Simulation summary

* In3Al3Sb2As4 [P3m1], -3% biaxial strain in the (11-20) plane: HSE06 (remark: without LO-TO splitting) highest phonon wavenumber at q = 0 (without LO–TO splitting) 390 cm-1
* α-Ti, biaxially strained by +1% in the (10-10) plane: HSE03 density of states within about 0.2 eV of the Fermi energy 0.662 states/eV per atom, mean Fermi velocity ⟨v$_F$⟩ 3.745 10⁵ m/s
* Ta2Nb2AsN3 [Pmm2], -1.6% biaxial strain in the (001) plane: r²SCAN (remark: without LO-TO splitting) highest phonon wavenumber at q = 0 (without LO–TO splitting) 552 cm-1
* ScGa$_2$AlN$_4$ [I-4, no. 82]: r²SCAN ΔH$_f$ -1.13 eV/atom
* Zn2Ge2P2SbAs [P1], +0.8% biaxial strain in the (001) plane: PBEsol V/N 22.4 A^3/atom
* MgYAu$_2$Hg$_2$ [P-3m1, no. 164]: HSE06 ΔH$_f$ -0.51 eV/atom
* LaAuZn$_2$Sn [I4mm, no. 107]: SG4 calculated energy band gap 0.00 eV
* SrNiSeO$_6$ [P312, no. 149]: LDA elastic modulus C$_{13}$ 73.80 GPa, elastic modulus C$_{33}$ 162.5 GPa, elastic modulus C$_{44}$ 53.56 GPa, ν$_H$ 0.296, longitudinal sound speed in the polycrystalline material 6.479 km/s, polycrystalline transverse sound velocity 3.489 km/s
* TaWZr$_2$C$_4$ [Pmm2, no. 25]: rev-vdW-DF2 V/N 12.1 A^3/atom
* Ti$_4$CuInC$_2$ [P-6m2, no. 187]: PBEsol ΔH$_f$ -0.59 eV/atom
* MgInIBrCl [Pmmm, no. 47]: MACE-MPA-0 (machine-learned potential) V/N 31.1 A^3/atom
* ordered GeS$_{0.8}$Te$_{0.2}$ [C2/m, no. 12]: PET-OMAD-S (machine-learned potential) V/N 20.4 A^3/atom
* TiSn$_3$SSe$_7$ [P3m1, no. 156]: SCAN electron effective mass 0.72 mₑ
* SrMgAg [P4/nmm, no. 129]: PET-OMAD-S (machine-learned potential) ΔH$_f$ -0.22 eV/atom
* RuPtAgAl [F-43m, no. 216]: SevenNet-l3i5 (machine-learned potential) elastic modulus C$_{11}$ 203.4 GPa, elastic modulus C$_{12}$ 204.6 GPa, elastic modulus C$_{44}$ 53.75 GPa
* TaRh$_2$Zn [I4/mmm, no. 139]: HSE06 Debye temperature derived from elastic moduli 376.7 K
* ScPd2Zn3 [P6/mmm]: HSE06 density of states within about 0.2 eV of the Fermi energy 0.498 states/eV per atom, Hill-averaged shear modulus G$_H$ 45.00 GPa, polycrystalline Young's modulus (Hill) 119.4 GPa, elastic modulus C$_{11}$ 166.4 GPa, elastic modulus C$_{12}$ 82.97 GPa, elastic modulus C$_{13}$ 82.07 GPa
* Nb$_4$MoC$_2$N$_3$ [P-6m2, no. 187]: PBEsol bulk modulus B$_0$ 333 GPa
* ordered InP$_{0.4}$As$_{0.6}$ [R3m, no. 160]: HLE16 electron effective mass 0.04 mₑ
* ordered Sn$_{0.25}$Ge$_{0.125}$Si$_{0.625}$ [Pmm2, no. 25]: r²SCAN (remark: doubtful: the gap is so narrow that the bands may be inverted) electron effective mass 0.28 mₑ
* Zr6PtSb2 [P-62m]: rev-vdW-DF2 (remark: doubtful: it includes the strain energy of another functional's geometry) ΔH$_f$ -0.74 eV/atom
* CaF2-type PtGa$_2$, uniaxial strain ε = -1% along [001]: r²SCAN lowest q = 0 optical phonon frequency ν$_{opt}$ (minus sign if imaginary) 164.1 cm-1, e-ph resistivity at 300 K (I ∥ ab) 10.88 μΩ·cm, c-axis electron-phonon resistivity at 300 K 11.39 μΩ·cm, e-ph coupling constant 0.703, mean free path of electrons at 300 K 7.896 nm; vs measured: unstrained PtGa2 (Fm-3m): resistivity = 19.05 μΩ cm (single crystal, 293 K, four-probe)
* InAl$_3$AsSb$_3$ [P3m1, no. 156], constrained to the InGa$_3$AsSb$_3$ lattice: HSE06 calculated energy band gap 0.28 eV
* Pt$_2$AgAu [P2/m, no. 10]: LDA V/N 15.5 A^3/atom
* AlP [P4$_2$/mnm, no. 136], biaxially strained by -1.5% in the (100) plane: evGW@r2SCAN calculated energy band gap 2.94 eV; vs measured: unstrained AlP (F-43m): band gap = 2.5 eV (4 K, excitonic edge of the indirect gap)
* BaPbTe$_2$ [R-3m, no. 166]: optB88-vdW ΔH$_f$ -1.20 eV/atom
* Sr$_3$Si$_5$ [P-62m, no. 189]: r2SCAN+D3(BJ) ΔH$_f$ -0.46 eV/atom
* Ta$_4$Zr [P-1, no. 2]: BEEF-vdW calculated energy band gap 0.00 eV
* LiTiPtAl [F-43m, no. 216]: r²SCAN V/N 14.3 A^3/atom
* Na2CdGeSeS3 [Cm]: PBEsol ΔH$_f$ -0.76 eV/atom
* Cd3ZnS3Te [R3m]: PBEsol ΔH$_f$ -0.57 eV/atom
* LaCu$_2$Ga$_3$ [P6/mmm, no. 191], biaxially strained by -0.8% in the (10-10) plane: r2SCAN+SOC V/N 17.1 A^3/atom